| Crystal | Symmetry | Case | measured | Theory | Remark | Result |
|---|---|---|---|---|---|---|
| Y2ScInN4 | R3m | O substituting for N (next to 3 Sc and 3 Y), 6.25% O | - | GGA-PBEsol | - | calculated width of the largest electronic gap close to E_F 0.763 eV; calculated energy gap between occupied and unoccupied states 0.000 eV |
| TiSiO4 | Pmn21 | - | - | HSE | - | calculated width of the largest electronic gap close to E_F 3.223 eV; calculated energy gap between occupied and unoccupied states 3.223 eV |
| CdCr2S4 thiospinel | - | - | optical gap = 1.57 eV (optical absorption edge at room temperature), ordered moment = 3 μB (normal cubic spinel, single crystal, for Cr, 2 K, SQUID magnetometry) | PBE0 | - | calculated width of the largest electronic gap close to E_F 2.344 eV; calculated energy gap between occupied and unoccupied states 2.344 eV; largest on-site spin moment 3.040 Bohr magnetons |
| BeO | P42/mnm | Ga_Be defect, substitution level 1/16 | undoped BeO (bromellite, P63mc): band gap = 10.2 eV | HSE | - | calculated width of the largest electronic gap close to E_F 5.437 eV; calculated energy gap between occupied and unoccupied states 1.000 eV; M_tot per cell 0.968 Bohr magnetons; largest on-site spin moment 0.340 Bohr magnetons |
| willemite-II Si3N4 | - | In_Si defect, dopant: In, 8.33% | undoped Si3N4 (amorphous): band gap = 5.0 eV (approximate value) | r²SCANh | - | calculated width of the largest electronic gap close to E_F 4.641 eV; calculated energy gap between occupied and unoccupied states 0.000 eV; M_tot per cell 0.986 Bohr magnetons; largest on-site spin moment 0.093 Bohr magnetons |
| BiSbS3 | P-1 | neutral Li interstitial, 30-atom cell | - | PBEsol+D3(BJ) | - | calculated width of the largest electronic gap close to E_F 0.327 eV; calculated energy gap between occupied and unoccupied states 0.000 eV |
| Hg2ZnTe3 | C2 | neutral Zn_Te defect (2-fold site), 24-atom supercell | - | r²SCANh | - | calculated width of the largest electronic gap close to E_F 1.099 eV; calculated energy gap between occupied and unoccupied states 1.099 eV |
| AlB2N2P | Cm | - | - | PBE+D3(BJ) | - | calculated width of the largest electronic gap close to E_F 0.613 eV; calculated energy gap between occupied and unoccupied states 0.613 eV |
| SnSi3C4 | P-43m | - | - | PBE0@PBE | - | calculated width of the largest electronic gap close to E_F 3.148 eV; calculated energy gap between occupied and unoccupied states 3.148 eV |
| InGaO3 | Cm | N_O defect (next to 1 Ga and 3 In), dopant: N, 16.7% | undoped InGaO3 (β-Ga2O3 type, C2/m): band gap = 3.3 eV (approximate) | GGA-PBE | - | calculated width of the largest electronic gap close to E_F 0.464 eV; calculated energy gap between occupied and unoccupied states 0.000 eV |
| K2Na3Br5 | I4/mmm | Cs substituting for K, 1 in 10 | - | PBE0+D3(BJ)-ATM | - | calculated width of the largest electronic gap close to E_F 5.935 eV; calculated energy gap between occupied and unoccupied states 5.935 eV |
| 4H-ZnS | - | Se_S defect (site 2 of 2), substitution level 1/16 | undoped ZnS (4H, P63mc): band gap = 3.85 eV | HSE06@PBE | - | calculated width of the largest electronic gap close to E_F 3.323 eV; calculated energy gap between occupied and unoccupied states 3.323 eV |
| ZrSiO4 | C2 | Ga_Si defect, dopant: Ga, 25% | undoped ZrSiO4 (phase not stated): band gap = 6.5 eV (approximate) | HSE | - | calculated width of the largest electronic gap close to E_F 3.099 eV; calculated energy gap between occupied and unoccupied states 2.606 eV; M_tot per cell 1 Bohr magnetons; largest on-site spin moment 0.444 Bohr magnetons |
| langasite-type Ba3Zn3P2TeO14 | - | - | - | PW91 | - | calculated width of the largest electronic gap close to E_F 2.899 eV; calculated energy gap between occupied and unoccupied states 2.899 eV |
| InCrO3 | R3c | Ni substituting for Cr, 1 in 8 | - | GGA-PBEsol | doubtful: the moment doesn't fit the electron count, so bands are partly filled on this k-mesh | calculated width of the largest electronic gap close to E_F 0.464 eV; calculated energy gap between occupied and unoccupied states 0.000 eV |
| NaZnAs | P4/nmm | Cu_Zn defect, substitution level 1/8 | - | GGA-PBE | - | calculated width of the largest electronic gap close to E_F 0.385 eV; calculated energy gap between occupied and unoccupied states 0.000 eV |
| AlInO3 | P63/mmc | Ti_Al defect, substitution level 1/8 | - | GGA-PBEsol | - | calculated width of the largest electronic gap close to E_F 2.235 eV; calculated energy gap between occupied and unoccupied states 0.000 eV |
| Sb2Se2Te | R3m | biaxially strained by +3% in the (0001) plane | - | PBE+D3 | - | calculated width of the largest electronic gap close to E_F 0.279 eV; calculated energy gap between occupied and unoccupied states 0.279 eV |
| rhombohedral BaTiO3 | - | Rb_Ba defect, -1% biaxial strain in the (0001) plane, 1/7 doping | BaTiO3 (P4mm): band gap = 3.3 eV (n-type) | optB88-vdW | - | calculated width of the largest electronic gap close to E_F 2.555 eV; calculated energy gap between occupied and unoccupied states 0.000 eV |
| In3AlP4 | P-4m2 | neutral O_i defect, 32-atom supercell | In3AlP4 (alloy, P63mc): band gap = 2.05 eV (nanostructure, 300 K, cathodoluminescence) | HSE06@PBE | - | calculated width of the largest electronic gap close to E_F 1.862 eV; calculated energy gap between occupied and unoccupied states 1.862 eV |
| HgZnTe2 | R3m | neutral V_Te defect (next to 3 Hg and 1 Zn), +2.4% equibiaxial strain in (0001) ∥ cubic {111}, supercell size: 28 atoms | - | GGA-PBE | - | calculated width of the largest electronic gap close to E_F 0.625 eV; calculated energy gap between occupied and unoccupied states 0.625 eV |
| Mg3Zn5O8 | Cm | neutral Mg_Zn defect (site 2 of 4), 32-atom supercell | - | AM05 | - | calculated width of the largest electronic gap close to E_F 1.791 eV; calculated energy gap between occupied and unoccupied states 1.791 eV |
| LiBeAs | P4/nmm | Ge_As defect, substitution level 1/8 | - | PBE+D3(BJ) | - | calculated width of the largest electronic gap close to E_F 0.713 eV; calculated energy gap between occupied and unoccupied states 0.000 eV |
| In3GaN4 | Pm | - | - | HSE06@PBE | - | calculated width of the largest electronic gap close to E_F 1.075 eV; calculated energy gap between occupied and unoccupied states 1.075 eV |
| YBi2O4Cl | P4/mmm | - | optical gap = 2.5 eV (from a Tauc plot that assumes an indirect gap, at an unstated temperature, by diffuse reflectance, on a powder) | r²SCAN+rVV10 | - | calculated width of the largest electronic gap close to E_F 1.765 eV; calculated energy gap between occupied and unoccupied states 1.765 eV |
| HfSSe | Cm | neutral Hf vacancy (next to 3 S and 3 Se), 27-atom cell | - | HSE06@PBE | - | calculated width of the largest electronic gap close to E_F 1.857 eV; calculated energy gap between occupied and unoccupied states 1.857 eV |
| CdZnS2 | P3m1 | Sb_Cd defect, dopant: Sb, 25% | - | HSEsol | doubtful | calculated width of the largest electronic gap close to E_F 1.449 eV; M_tot per cell 0.000 Bohr magnetons; largest on-site spin moment 0.000 Bohr magnetons |
| SnGeTe2 | R3m | - | - | GGA-PBE | - | calculated width of the largest electronic gap close to E_F 0.313 eV; calculated energy gap between occupied and unoccupied states 0.313 eV |
| Al4PAs3 | Amm2 | neutral V_Al defect (next to 3 As and 1 P), 32-atom supercell | - | HSE | doubtful: the moment doesn't fit the electron count, so bands are partly filled on this k-mesh | calculated width of the largest electronic gap close to E_F 1.088 eV; calculated energy gap between occupied and unoccupied states 0.000 eV; M_tot per cell 1.995 Bohr magnetons; largest on-site spin moment 0.275 Bohr magnetons |
| Ag3CuI4 | P-43m | - | - | HSE | - | calculated width of the largest electronic gap close to E_F 2.446 eV; calculated energy gap between occupied and unoccupied states 2.446 eV |
| SnSiO4 | P-421m | neutral Sn vacancy, 24-atom cell | - | SCAN | - | calculated width of the largest electronic gap close to E_F 1.628 eV; calculated energy gap between occupied and unoccupied states 0.036 eV |
| Al6PAs5 | Pm | - | - | HSE03 | - | calculated width of the largest electronic gap close to E_F 1.850 eV; calculated energy gap between occupied and unoccupied states 1.850 eV |